Calculations on CaYNi$_{2}$As$_{2}$ (space group P$\bar{3}$m1) with HSE06 yield a calculated band gap of 0.00 eV.
Calculations on open-framework silicon (Si24) (space group Cmcm) (+1.6% [010] uniaxial strain, lateral dimensions fixed) with SevenNet-l3i5 (machine-learned potential) (remark: without LO-TO splitting) yield a highest zone-center phonon frequency of 421 cm-1. When unstrained Si (Fd-3m) is measured, the highest zone-centre phonon is 521 cm⁻¹ (at room temperature, by Raman spectroscopy).
With AM05, we obtain for AgInSn (space group R$\bar{3}$m) (remark: doubtful: it includes the strain energy of another functional's geometry) a formation energy of 0.05 eV/atom.
With LDA+SOC, we obtain for chalcopyrite magnesium silicon phosphide (space group I$\bar{4}$2d) a calculated smallest direct gap of 1.213 eV. When MgSiP2 (I-42d) is measured, the band gap is 2.03 eV (chalcopyrite, 298 K, pseudodirect, E perpendicular to c, photoconductivity).
Calculations on NbNiSn (space group F$\bar{4}$3m) (P = 3 GPa) with PBEsol (remark: without LO-TO splitting) yield a highest zone-center phonon frequency of 232 cm-1.
With PBEsol, we obtain for W4Nb3 (space group I4/mmm) a volume of 16.4 Å³/atom.
Calculations on GaAlAsSb (space group Pmm2) (-2.4% biaxial strain in (001), no Poisson relaxation) with LDA yield a calculated smallest direct gap of 0.427 eV.
Calculations on NbRh$_{2}$Al (space group P4/mmm) with PET-MAD-S 1.6 (machine-learned potential) yield a volume of 14.6 Å³/atom.